Calculated properties

monoclinic MoNi3Ge2Si2 (Pm) was studied in DFT-PBE, where its volume equals 13.8 Å³/atom.
Hg2Zn2S3Se (P3m1) was studied in Stillinger-Weber (force field), where its volume equals 23.1 Å³/atom.
triclinic Sb4SeTe5 (P1) (+1% equibiaxial strain in (100)) was studied in r2SCAN+D3(BJ), where its volume equals 32.3 Å³/atom.
Within SevenNet-l3i5 (machine-learned potential), Hf2TiN3 (P-3m1) is found to have a volume of 11.0 Å³/atom.
Within DFT-PBEsol, Ru2RhPt (P3m1) (-2.4% uniaxial strain along [1-100]) is found to have a volume of 13.7 Å³/atom.
Within DFT (LDA), trigonal PbTi2SiO8 (P3m1) is found to have a volume of 23.3 Å³/atom.
rhombohedral Al5PAs4 (R3m) was studied in GFN1-xTB (tight binding), where its volume equals 21.6 Å³/atom.
Experiment gives V3Sn (P63/mmc) at ambient pressure a volume of 15.99 Å³/atom (diffraction). D019 V3Sn (pressure: 8 GPa) was studied in DFT-PBEsol, where its volume equals 14.3 Å³/atom.
Within DFT-PBEsol, orthorhombic PtNiSi (Amm2) is found to have a volume of 12.9 Å³/atom.
Within DFT-PBE, orthorhombic AsInS2Te (Imm2) is found to have a volume of 31.5 Å³/atom.
WTaSe2Te2 (P-6m2) (+0.8% uniaxial strain along [1-100]) was studied in rev-vdW-DF2, where its volume equals 23.9 Å³/atom.
rhombohedral CeCoO3 (R-3c) was studied in DFT-PBEsol, where its volume equals 10.6 Å³/atom.